Simulation summary

Experiment gives PdCd (P4/mmm) a volume of 16.64 Å³/atom (diffraction). According to PBEsol, PdCd [P4/mmm] has an atomic volume of 16.6 A^3/atom.